We ran r2SCAN on Ca$_{3}$Ir$_{2}$O$_{9}$ (R-3c) and found that its formation energy is -1.8 eV per atom.
When Fe2Co3Al (P-3m1) is calculated with r2SCAN, the formation energy is -0.3 eV per atom.
We ran r2SCAN on Hf2TiNbO (P4/mmm) (no spin) and found that its formation energy is -1.1 eV per atom.
When CePd2Ge2 (I4/mmm) is calculated with r2SCAN, the formation energy is -0.8 eV per atom.
We ran r²SCAN+D4 on Ta$_{3}$SiTe$_{6}$ (Pnma) and found that its formation energy is -0.5 eV per atom.
When Dy$_{2}$Ir$_{2}$Zn (Immm) is calculated with r2SCAN, the formation energy is -0.9 eV per atom.
We ran r2SCAN on Sc$_{3}$PdAl$_{3}$Ge$_{2}$ (P-62m) and found that its formation energy is -0.8 eV per atom.
We ran r2SCAN on MnTi$_{7}$O$_{8}$(SO$_{4}$)$_{8}$ (P1) and found that its formation energy is -2.1 eV per atom.
When RuSe2 (Pa-3) is measured, the formation enthalpy is -162.1 kJ/mol (298.15 K, static decomposition pressures). We ran r2SCAN on cubic RuSe$_{2}$ and found that its formation energy is -0.5 eV per atom.
When Cs$_{6}$GaSb$_{3}$ (P2$_{1}$/m) is calculated with HSE06, the formation energy is -0.5 eV per atom.
When TmNi4As2 (P42/mnm) is calculated with r2SCAN, the formation energy is -0.7 eV per atom.
When Hg$_{8}$Cd$_{3}$WTe$_{8}$S$_{4}$ (Cm) is calculated with r2SCAN, the formation energy is -0.2 eV per atom.
When NaAcS$_{2}$ (I4$_{1}$/amd) is calculated with r2SCAN, the formation energy is -2.1 eV per atom.
When trigonal AlFe2Tb (P-3m1) is calculated with r2SCAN, the formation energy is -0.2 eV per atom.
When Cu2ZrSe3 (C2/m) is calculated with r²SCAN+rVV10, the formation energy is -0.9 eV per atom.
We ran r²SCAN+rVV10 on CaTm$_{2}$Te$_{4}$ (P2/m) and found that its formation energy is -1.7 eV per atom.